Simulation summary

| Compound | Space group | Case | Theory | Result | experiment |
|---|---|---|---|---|---|
| BaCoRuAs2 | I-4m2 | (001) surface, another cut, no spin | r2SCAN+rVV10 | surface energy per unit area 1.10 J m⁻² | - |
| As4IKO6 | #191 | - | optB86b-vdW | mean atomic volume 18.4 Å^3/atom | volume = 18.35 Å³/atom (diffraction) |
| BrO4WY | #12 | - | r2SCAN meta-GGA | mean atomic volume 17.9 Å^3/atom | - |
| magnesium molybdenum sulfide (MgMo6S8) | #2 | - | r2SCAN meta-GGA | mean atomic volume 19.4 Å^3/atom | - |
| orthorhombic LiMnO2 | - | - | r2SCAN+U | E_f -2.17 eV/atom | formation enthalpy = -839.4 kJ/mol (powder, 300 K) |
| potassium rhodium arsenide (KRh2As2) | #139 | - | r2SCAN+rVV10 | mean atomic volume 20.9 Å^3/atom | - |
| sodium-doped SnS with a dopant concentration of 10^18.4 cm⁻³, grown at 375 °C and anion share 1 | - | - | VASP (PBEsol) | log10 of the hole concentration in cm⁻³ 19.30; log₁₀ of the solubility C_sol in cm⁻³ 20.26; supersaturation Δμ -0.414 eV | - |
| nickel cadmium boride (Ni7Cd2B7) | #74 | - | a learned potential, on slabs that it relaxed and DFT didn't | area-weighted surface energy of the Wulff shape (MLIP-relaxed slabs, no DFT relaxation) 1.32 J m⁻²; relative area of the predominant {hkl} family on the equilibrium crystal shape (ECS), from MLIP-optimized slabs without DFT reoptimization 49 %; flatness of the Wulff construction from slabs optimized with a machine-learned interatomic potential and not with DFT 1.98; elongation of the equilibrium crystal shape from slabs relaxed with a machine-learned potential rather than DFT 1.08; Wulff shape sphericity (MLIP-relaxed slabs, no DFT relaxation) 0.82 | - |